- Bi2AsSe2 (C2/m): HSE06+D3(BJ) computed E_g (direct) 0.525 eV
- demicheleite-(I) (BiSI) (Pnma): r²SCAN+D3(BJ) average volume per atom 31.1 Å3/atom [lab value: volume 29.62 Å³/atom (diffraction)]
- BaTiAs2O8 (P-3), under biaxial strain of +1.5% in the (0001) plane: PBEsol computed E_g (direct) 2.907 eV
- CH8AsN3O4 (P2_1/c), P = 8 GPa: HSE06+D3 maximum first-shell bond length around nitrogen 1.014 angstrom, change in cell volume -19.87 %
- Pt2Cu3Al5 (P4/mmm), +1.2% uniaxial strain along [110]: PBEsol DOS near E_F (about ±0.2 eV) 0.280 states/eV per atom, ΔE vs. the undeformed cell 0.428 meV atom⁻¹, axial stress under uniaxial loading (tensile positive) 1.204 GPa
- Rb2HgF6 (Fm-3m): PET-MAD-S 1.6 (machine-learned potential) bulk elastic modulus 17 GPa
- BaWAs3 (C2/m): PBEsol average volume per atom 27.9 Å3/atom
- CuGeP2 (Fdd2): PBEsol DOS near E_F (about ±0.4 eV) 0.439 states/eV per atom
- C9H10N2 (P2_1): optB88-vdW computed E_g (direct) 4.091 eV
- ZnFe3S4 (P-43m): MACE-MPA-0 (machine-learned potential) (remark: not the ground state; without LO-TO splitting) highest phonon wavenumber at q = 0 (without LO–TO splitting) 266 1/cm
- FeCo2InN (P4/mmm): PET-OMat-S (machine-learned potential) enthalpy of formation -0.07 eV atom⁻¹
- WCo2Ni (P4/mmm): LDA average volume per atom 11.0 Å3/atom
- V3Si2C2N3 (R3m): PBEsol net magnetization 0.04 Bohr magnetons per atom
- Rb2Sc2Sb2S (I4/mmm), same cell size and shape as Rb2Sc2Bi2S: r2SCAN DOS near E_F (about ±0.2 eV) 0.205 states/eV per atom
- YBr3 (R-3): r²SCAN+D3(BJ) bulk elastic modulus 12 GPa
- NaFeAlH6 (P312), (0001)-plane biaxial strain: +1.5%, cell clamped out of plane: TASK computed VBM–CBM gap 1.89 eV